Simulation summary

DFT-r2SCAN predicts that orthorhombic LaGe3 [Cmcm] has a calculated density of 6.37 g cm⁻³, an E_compound − E_competing phases of 79 meV per atom, an E_coh per atom of 4.39 eV atom⁻¹ and an electronic DOS g(EF) of 0.33 per eV per atom.
r²SCAN+rVV10 predicts that hexagonal Zr5CuSb3(21-30) surface [P63/mcm] has a surface energy of 1.7 J/m^2.
band alignment in G0W0 (on r²SCAN's bands) gives cubic ordered Cd0.25Zn0.75S(1 1 0) surface [P-43m] a G0W0 ionization potential of 7.27 eV.
r²SCAN+rVV10 gives the (110) surface of zinc-blende CdTe [F-43m] a semi-local DFT electron affinity (EA) of 4.33 eV and an ionisation potential from a semi-local functional of 5.51 eV. As measured, it has an ionisation energy of 5.78 eV ((110) face). As measured, CdTe (F-43m) has an electron affinity of 4.28 eV.